monoclinic Cs2SrGe2Se4 (C2/m)
functional: DFT (LDA)
remark: doubtful: it includes the strain energy of another functional's geometry
E_form: -1.01 eV per atom

orthorhombic LaPdSn2 (Cmcm)
functional: MACE-MPA-0 (machine-learned potential)
E_form: -0.79 eV per atom

monoclinic CdZn5O6 (Cm)
functional: DFT (LDA)
remark: doubtful: it includes the strain energy of another functional's geometry
E_form: -1.52 eV per atom

monoclinic Nb4Co3Ni3Al2 (Pm)
functional: r²SCAN+rVV10
E_form: -0.28 eV per atom

trigonal Sn3S5Se (P31m), 2D sheet, 1-layer-thick film
functional: DFT (LDA)
E_form: -0.41 eV per atom

orthorhombic TiCo2NiSi2 (Pmn21)
functional: DFT (LDA)
remark: doubtful: it includes the strain energy of another functional's geometry
E_form: -0.70 eV per atom

K2TiF5 (Immm)
functional: SevenNet-0 (machine-learned potential)
E_form: -3.12 eV per atom

tetragonal LaZr8 (I4/mmm)
functional: r²SCAN+SOC
E_form: 0.11 eV per atom

cubic Ca2AuGa (Fm-3m)
functional: DFT-PBEsol
E_form: -0.58 eV per atom

rhombohedral ZnCdSn2O6 (R32)
functional: MACE-MPA-0 (machine-learned potential)
E_form: -1.59 eV per atom

tetragonal TaCo4Al5 (P4/mmm)
functional: r²SCAN-L
remark: doubtful: it includes the strain energy of another functional's geometry
E_form: -0.53 eV per atom

monoclinic Ba2Au6Tl5In (Pm)
functional: r²SCAN+D3(BJ)-ATM
E_form: -0.41 eV per atom

trigonal LaSnSbO6 (P312)
functional: DFT-r2SCAN
E_form: -2.41 eV per atom

hexagonal Ti3Nb3GeSi2 (P-62m)
functional: DFT-r2SCAN
E_form: -0.69 eV per atom

rhombohedral Lu8O8H7F (R3m)
functional: DFT-PBEsol
E_form: -2.48 eV per atom

orthorhombic MgCd2Hg2Te5 (Imm2)
functional: DFT-HSE06
E_form: -0.56 eV per atom

Sc2CuAuGa2 (Pmc21)
functional: AM05
remark: doubtful: it includes the strain energy of another functional's geometry
E_form: -0.65 eV per atom

YCo2Ni2Sn6 (Fmm2)
functional: MS-PBEl
remark: doubtful: it includes the strain energy of another functional's geometry
E_form: -0.31 eV per atom

rhombohedral FePt2Au (R-3m)
functional: PET-OMat-S (machine-learned potential)
E_form: -0.11 eV per atom

NdRh2P2 (P4/nmm)
functional: mBEEF
remark: doubtful: the cell isn't fully relaxed
E_form: -1.13 eV per atom

LaTl5Te4 (C2/m)
functional: DFT-HSE06
E_form: -0.71 eV per atom

hexagonal BaGeAs (P-6m2)
functional: optB88-vdW
remark: doubtful: it includes the strain energy of another functional's geometry
E_form: -0.70 eV per atom

tetragonal Ag2ZnBr4 (P-42m)
functional: DFT-HSE06
E_form: -0.79 eV per atom

monoclinic NiAuSn3 (P21/c)
functional: DFT-r2SCAN
E_form: -0.03 eV per atom

ilmenite SnTiO3
functional: r²SCAN+rVV10
E_form: -2.59 eV per atom

CdSbAsO5 (P-1)
functional: DFT-PBEsol
E_form: -1.35 eV per atom

AlSb (P42/mnm)
functional: SOGGA
remark: doubtful: it includes the strain energy of another functional's geometry
E_form: 0.05 eV per atom
lab value: AlSb (F-43m): formation enthalpy = -50.4 kJ/mol (298 K, tabulated standard enthalpy)

cubic SrPbCrReO6 (F-43m)
functional: DFT-r2SCAN
remark: doubtful: it includes the strain energy of another functional's geometry
E_form: -2.14 eV per atom

cubic PdBiAs (P213)
functional: DFT-HSE06
remark: doubtful: it includes the strain energy of another functional's geometry
E_form: -0.32 eV per atom

Cr3GaC (Cmcm)
functional: BEEF-vdW
remark: doubtful: it includes the strain energy of another functional's geometry
E_form: -0.01 eV per atom

orthorhombic TaGeTe4 (Cmc21), 2D sheet, 1-layer-thick film
functional: r²SCAN+D3(BJ)
E_form: -0.12 eV per atom

tetragonal Ga8N (I4/mmm)
functional: DFT-PBEsol
E_form: 0.13 eV per atom